{"compound": "HfPdSi", "space_group": "#62", "system": "Ge_Si, 1 in every 8 substituted", "method": "DFT (PBEsol)", "a-axis length [angstrom]": 6.528, "unit-cell parameter b [angstrom]": 3.860, "lattice parameter c [angstrom]": 7.534, "⟨dNN⟩ (dopant site, 9-fold coordination) [angstrom]": 2.667, "ΔV/V (per-atom volumes) [%]": 0.558}
{"compound": "LaB2C2", "space_group": "P4/mbm", "method": "DFT (PBEsol)", "a-axis length [angstrom]": 5.380, "lattice parameter c [angstrom]": 3.915, "experiment": "a = 5.402, c = 3.959 Å (diffraction)"}
{"compound": "4H-GeC", "system": "biaxially strained by -2% in the (0001) plane", "method": "DFT (PBEsol)", "a-axis length [angstrom]": 3.157, "lattice parameter c [angstrom]": 10.66}
{"compound": "Al2NP", "space_group": "#160", "method": "DFT (PBE)", "a-axis length [angstrom]": 3.481, "lattice parameter c [angstrom]": 17.47}
{"compound": "HgZnTe2", "space_group": "#160", "method": "DFT (PBEsol)", "a-axis length [angstrom]": 4.448, "lattice parameter c [angstrom]": 21.85}
{"compound": "Ni2GaBi", "space_group": "#26", "method": "DFT (PBEsol)", "a-axis length [angstrom]": 3.700, "unit-cell parameter b [angstrom]": 6.007, "lattice parameter c [angstrom]": 5.710, "mass density [g/cm³]": 10.36, "mean NN distance [angstrom]": 2.448, "minimum distance between any two atoms [angstrom]": 2.371}
{"compound": "chalcopyrite CuAlSe2", "space_group": "#122", "system": "Be_Al, 1 in every 8 substituted", "method": "DFT-LDA", "a-axis length [angstrom]": 5.466, "lattice parameter c [angstrom]": 10.91, "⟨dNN⟩ (dopant site, 4-fold coordination) [angstrom]": 2.228, "ΔV/V (per-atom volumes) [%]": -1.802}
{"compound": "fergusonite YNbO4", "space_group": "#15", "method": "DFT (PBE)", "a-axis length [angstrom]": 7.140, "unit-cell parameter b [angstrom]": 11.09, "lattice parameter c [angstrom]": 5.128, "mass density [g/cm³]": 5.410, "mean NN distance [angstrom]": 1.960, "conventional unit-cell parameter β [°]": 132.0, "experiment": "a = 7.645, b = 10.999, c = 5.317 Å (structure refinement by Weitzel & Schröcke, on the paper's own axes), density 5.57 g/cm³ (β-fergusonite, calculated from cell)"}
{"compound": "BiSbSe2Te", "space_group": "#160", "system": "Cd_Bi, 1 in every 7 substituted", "method": "PBE+D3(BJ)", "a-axis length [angstrom]": 4.142, "lattice parameter c [angstrom]": 28.85, "⟨dNN⟩ (dopant site, 6-fold coordination) [angstrom]": 2.987, "ΔV/V (per-atom volumes) [%]": -1.155}
{"compound": "tetragonal SrTiO3", "space_group": "#140", "method": "DFT (PBE)", "a-axis length [angstrom]": 5.564, "lattice parameter c [angstrom]": 7.900, "mass density [g/cm³]": 4.984, "mean NN distance [angstrom]": 2.115, "mean interatomic distance between titanium and its 6 nearest neighbouring atoms [angstrom]": 1.974, "experiment": "a = 5.507, c = 7.796 Å (50 K); SrTiO3 (Pm-3m): density 5.13 g/cm³ (specific gravity)"}
{"compound": "CdZnS2", "space_group": "#156", "method": "DFT (PBEsol)", "a-axis length [angstrom]": 3.935, "lattice parameter c [angstrom]": 6.528, "mass density [g/cm³]": 4.588, "mean NN distance [angstrom]": 2.372, "minimum distance between any two atoms [angstrom]": 2.314}
{"compound": "TaNb2N3", "space_group": "Amm2", "method": "DFT (PBEsol)", "a-axis length [angstrom]": 2.861, "unit-cell parameter b [angstrom]": 2.930, "lattice parameter c [angstrom]": 15.23, "mass density [g/cm³]": 10.63, "mean NN distance [angstrom]": 2.208, "minimum distance between any two atoms [angstrom]": 2.198}
{"compound": "Pt2Al3", "space_group": "#164", "method": "r2SCAN meta-GGA", "a-axis length [angstrom]": 4.207, "lattice parameter c [angstrom]": 5.194, "experiment": "a = 4.207, c = 5.173 Å (Ni2Al3 type, powder XRD with LaB6 standard)"}
{"compound": "α-W", "system": "Nb_W, 1 in every 32 substituted", "method": "DFT (PBE)", "a-axis length [angstrom]": 3.187, "⟨dNN⟩ (dopant site, 8-fold coordination) [angstrom]": 2.773, "ΔV/V (per-atom volumes) [%]": 0.322}
{"compound": "TaGeSi", "space_group": "#153", "system": "Al_Si, x_Al = 16.7%", "method": "DFT (PBEsol)", "a-axis length [angstrom]": 4.854, "lattice parameter c [angstrom]": 6.693, "⟨dNN⟩ (dopant site, 10-fold coordination) [angstrom]": 2.746, "ΔV/V (per-atom volumes) [%]": 0.808}
{"compound": "SnSi5", "space_group": "#38", "method": "DFT (PBE)", "a-axis length [angstrom]": 6.564, "unit-cell parameter b [angstrom]": 3.975, "lattice parameter c [angstrom]": 20.82, "mass density [g/cm³]": 3.168, "mean NN distance [angstrom]": 2.398, "mean interatomic distance between tin and its 4 nearest neighbouring atoms [angstrom]": 2.620}